At the MVS level, KZn4P3 in R-3m shows a calculated E_g^dir of 1.501 eV.
At the PET-OMat-S (machine-learned potential) level, Hf3TiRh4P4 in P-43m (on the lattice of Hf3TiRh4As4) shows a minimum optical phonon frequency ω_min at the Γ point (imaginary modes negative) of 96.54 cm⁻¹.
At the WC level, BaZn2AgSi in I4mm shows a ΔH_f of -0.27 eV/atom.
According to HSE12, Ag2TeF6 in R-3, rhombohedral has a calculated E_g^dir of 4.548 eV.
At the r2SCAN+D3(BJ) level, Ag3AsSe4 in P-43m, cubic (remark: doubtful) shows a DOS within ~0.2 eV of E_F of 0.354 states/eV per atom.
According to DFT (r2SCAN), Ba4Zn2Sb3P in Cm has a reciprocal of the direction-averaged inverse hole effective mass of 0.464 mₑ.
According to TM, ZrRuPdGa in I-4m2 has a DOS within ~0.2 eV of E_F of 0.299 states/eV per atom and an avg. Fermi velocity v_F of 6.306 10⁵ m/s.
At the PET-OMAD-S+D3(BJ) (machine-learned potential) level, ZnCdMg2S4 in Amm2, orthorhombic shows an incompressibility of 65 GPa.
At the optB88-vdW level, YSeI in Pmmn, orthorhombic (-1% biaxial strain in the (001) plane) shows an average volume per atom of 35.0 Å3/atom.
At the N12-SX level, Au2ZnSnS4 in I-42m (on the lattice of Ag2ZnSnS4) shows a calculated E_g^dir of 0.362 eV.
According to MS0, In3Al3As2Sb4 in P3m1 has a calculated E_g of 0.00 eV.
According to DFT (PBEsol), infinite-layer CuCaO2 (+2% uniaxial strain along [100], other dimensions held) has a minimum optical phonon frequency ω_min at the Γ point (imaginary modes negative) of 106.4 cm⁻¹.
According to DFT (r2SCAN), rock-salt magnesium selenide in Fm-3m, cubic (-3% uniaxial strain along [111]) has a static dielectric constant of 16.1.
At the DFT (r2SCAN) level, ilmenite-type magnesium titanium trioxide (-3% uniaxial strain along [0001]) (remark: without LO-TO splitting) shows a highest optical phonon frequency at Γ of 721 cm⁻¹. In experiments on unstrained MgTiO3 (R-3), the highest zone-centre phonon is 714 cm⁻¹ (powder, 293 K, Raman spectroscopy).
According to HSE06+D3(BJ), delta-gallium monoselenide in P63mc, hexagonal (+1% uniaxial strain along [1-100]) has a calculated E_g of 1.77 eV. In the lab, GaSe (P63mc) shows a band gap of 3.0 eV (film, 2 layers, 77 K, scanning tunnelling spectroscopy).
According to DFT (PBEsol), SnAgP in R3m, rhombohedral has an incompressibility of 51 GPa.
At the hybrid DFT (HSE06) level, Mo3Nb2 in R-3m, rhombohedral shows a DOS within ~0.2 eV of E_F of 0.434 states/eV per atom.
According to DFT (r2SCAN), MoKCs2Br3F3 in Fmm2, orthorhombic (remark: doubtful: two programs disagree under PBEsol) has a max. atomic spin moment m_s of 1.902 μB.
According to AM05, Ga2ZnLa in R-3m, rhombohedral has a DOS within ~0.2 eV of E_F of 0.374 states/eV per atom and an avg. Fermi velocity v_F of 5.758 10⁵ m/s.
According to r2SCAN+SOC, Y2SbSe in C2/m, monoclinic has a DOS within ~0.4 eV of E_F of 0.377 states/eV per atom.
At the hybrid DFT (HSE06) level, SrO2 (strontium dioxide) in Immm, orthorhombic (-1% uniaxial strain along [100]) shows an a-axis lattice constant of 4.166 angstrom, a lattice constant b of 4.476 angstrom, a length of lattice vector c of 4.915 angstrom, a density of 4.334 g/cm^3, a mean nearest-neighbor separation of 1.841 angstrom and a minimum first-shell distance around O of 1.479 angstrom. Experimentally, unstrained SrO2 (tetragonal, I4/mmm) has a density of 4.71 g/cm³ (X-ray density).
At the PBEsol on HSE06 bands+SOC level, AlSi2HS in P3m1, trigonal shows an electron mobility μ_e in the c direction at 300 K of 15.38 cm²/Vs, a hole mobility μ_h at 300 K (averaged over directions) of 94.22 cm²/Vs, a hole mobility perpendicular to the c axis at 300 K of 141.3 cm²/Vs and a c-axis hole mobility at 300 K of 0.043 cm²/Vs.
According to vdW-DF2, Bi2SSeTe in P21/m, monoclinic has a ΔH_f of -0.35 eV/atom.
According to DFT-LDA, MgGa2Se2STe in P1 has a calculated E_g of 1.66 eV.
At the AM05 level, In2Au2La in I4/mmm, tetragonal (remark: doubtful: it includes the strain energy of another functional's geometry) shows a ΔH_f of -0.54 eV/atom.
At the TM level, NbTa2AsSb2 in Amm2, orthorhombic shows an average volume per atom of 19.4 Å3/atom.
At the WC level, Bi2O2Se (bismuth oxyselenide) in I4/mmm, tetragonal (+3% biaxial strain in the (110) plane) shows a calculated E_g of 0.34 eV.
According to DFT (PBEsol), Pb5SnS2Se4 in C2/m, monoclinic has an average distance d_avg from Pb to the 6 nearest atoms of 3.013 angstrom and an average distance d_avg from Sn to the 6 nearest atoms of 2.974 angstrom.
According to DFT (r2SCAN), TaAgCo2 in P4/mmm has a density of 12.28 g/cm^3, a mean nearest-neighbor separation of 2.577 angstrom, an a-axis lattice constant of 3.059 angstrom, a length of lattice vector c of 5.877 angstrom and a ⟨d⟩ from the Co site to its 12 NNs of 2.731 angstrom.
At the DFT (PBEsol) level, CdHg3Te4 in P-43m shows a lattice thermal conductivity (κ_xx + κ_yy + κ_zz)/3 at 300 K of 1.484 W/(m K) and a directionally averaged lattice thermal conductivity at 300 K without isotope scattering of 1.489 W/(m K).
At the DFT (PBEsol) level, AuIr3 in R-3m, rhombohedral (+2% biaxial strain in the (0001) plane, other dimensions held) shows a DOS within ~0.2 eV of E_F of 0.956 states/eV per atom, an avg. Fermi velocity v_F of 5.057 10⁵ m/s, an E_strain of 26.99 meV per atom and a mean in-plane normal stress in the tension-positive convention of 13.72 GPa.
According to DFT (r2SCAN), YNiP in P63/mmc (remark: without LO-TO splitting) has a highest optical phonon frequency at Γ of 357 cm⁻¹.